{"formula": "Co₈Nb₃Ti", "sg": "P4̄m2", "xc": "MACE-MPA-0 (machine-learned potential)", "B_0 [GPa]": 217}
{"formula": "SiGe₅N₈", "sg": "Pm", "case": "-0.5% [010] uniaxial strain", "xc": "PBEsol", "remark": "doubtful", "hole effective mass (harmonic mean over directions) [m_e]": 4.746}
{"formula": "MoS₂", "case": "isolated sheet", "xc": "r2SCAN", "IP [eV]": 6.11}
{"formula": "RhCuO₂", "sg": "I4₁/amd", "xc": "PBE", "calculated density [g/cm^3]": 7.584, "mean distance to the closest neighbouring atom [Å]": 2.088, "lattice parameter a [Å]": 5.862, "c [Å]": 10.12, "mean distance d_avg of the 6 nearest atoms from the Cu site [Å]": 2.376}
{"formula": "NbP", "sg": "P6̄m2", "xc": "PBE", "remark": "without LO-TO splitting", "highest Γ-point phonon frequency [cm⁻¹]": 359, "experimental value": "NbP (non-centrosymmetric body-centred tetragonal (NbAs type), I41md): highest zone-centre phonon 389.2 cm⁻¹ (single crystal, 300 K, polarized micro-Raman)"}
{"formula": "Co₆WTa", "sg": "P6̄m2", "xc": "PBE", "lattice parameter a [Å]": 5.141, "c [Å]": 4.133, "calculated density [g/cm^3]": 12.61, "mean distance to the closest neighbouring atom [Å]": 2.496}
{"formula": "GeSb₂SeTe₃", "sg": "Imm2", "xc": "PET-OMat-S (machine-learned potential)", "formation energy from the elements [eV/atom]": -0.07}
{"formula": "InBP2", "sg": "R3m", "xc": "PBE", "lattice parameter a [Å]": 3.687, "c [Å]": 37.74, "calculated density [g/cm^3]": 4.207, "mean distance to the closest neighbouring atom [Å]": 2.171}
{"formula": "Pt₂Te₃", "sg": "R3̄m", "case": "+1.2% [0001] uniaxial strain", "xc": "PBE+D3(BJ)", "lattice parameter a [Å]": 4.008, "c [Å]": 50.56, "calculated density [g/cm^3]": 10.95, "mean distance to the closest neighbouring atom [Å]": 2.663, "minimum distance from Pt to its nearest neighbors [Å]": 2.618, "longest center-to-vertex distance in the Pt coordination polyhedron [Å]": 2.732, "experimental value": "unstrained Pt2Te3 (rhombohedral, R-3m): a = 4.003, c = 50.89 Å (hexagonal axes)"}
{"formula": "TiSi3O8", "sg": "Fmm2", "xc": "r2SCAN", "volume [Å³/atom]": 19.2}
{"formula": "Ruddlesden–Popper Ti₂Sr₃O₇", "case": "ε = -2.4% along [110], all other strain components zero", "xc": "LAK", "hole effective mass (harmonic mean over directions) [m_e]": 1.445}
{"formula": "PbTlI₃", "sg": "Cmcm", "case": "applied [001]–[100] shear of +3%", "xc": "PBEsol", "hole effective mass (harmonic mean over directions) [m_e]": 0.818}
{"formula": "SnGeSi₂O₈", "sg": "R3m", "xc": "MACE-MPA-0 (machine-learned potential)", "volume [Å³/atom]": 20.9}
{"formula": "WGeSi", "sg": "Cm", "case": "ε = -4.5% along [010], all other strain components zero", "xc": "r2SCAN", "mean distance to the closest neighbouring atom [Å]": 2.589, "minimum distance from Si to its nearest neighbors [Å]": 2.553, "longest center-to-vertex distance in the Si coordination polyhedron [Å]": 2.727}
{"formula": "ZrCl₄", "sg": "P2/c", "case": "-1.2% [100] uniaxial strain", "xc": "LDA", "elastic strain energy [meV/atom]": 0.225, "uniaxial stress σ (positive in tension) [GPa]": -0.247}
{"formula": "Ba2ZrTiO6", "sg": "Pmm2", "xc": "PBE", "volume [Å³/atom]": 14.3}
{"formula": "CSi₇", "sg": "Pm", "xc": "r2SCAN", "calculated density [g/cm^3]": 2.499, "mean distance to the closest neighbouring atom [Å]": 2.137, "lattice parameter a [Å]": 6.038, "b [Å]": 3.623, "c [Å]": 6.338, "lattice parameter β (conventional cell) [°]": 90.40}
{"formula": "Ag2PbSnS4", "sg": "C2/m", "xc": "PBE", "formation energy from the elements [eV/atom]": -0.25}
{"formula": "SnZn₂GeO₆", "sg": "R3", "case": "(0001) biaxial strain, ε = -1.6%", "xc": "MACE-MPA-0 (machine-learned potential)", "elastic strain energy [meV/atom]": 6.523, "average in-plane stress (σ_xx + σ_yy)/2 (tensile > 0) [GPa]": -6.125}
{"formula": "InSb₃Se₂Te₄", "case": "isolated sheet", "xc": "PBE", "remark": "doubtful", "electron affinity χ [eV]": 4.43}
{"formula": "K₃Sb", "sg": "P6₃/mmc", "xc": "PBEsol", "lowest ω_opt(Γ) (< 0 if imaginary) [cm⁻¹]": 36.88}
{"formula": "CuInC2O6", "sg": "R-3", "case": "at 3 GPa", "xc": "PBEsol", "volume strain ε_V [%]": -2.931}
{"formula": "LiInO", "sg": "C2/m", "xc": "SevenNet-0 (machine-learned potential)", "B_0 [GPa]": 52}
{"formula": "In₅CuS₄Se₄", "sg": "Cmm2", "case": "ε = -4.5% along [010], all other strain components zero", "xc": "PET-OMat-S+D3(BJ) (machine-learned potential)", "elastic strain energy [meV/atom]": 10.96, "uniaxial stress σ (positive in tension) [GPa]": -3.231}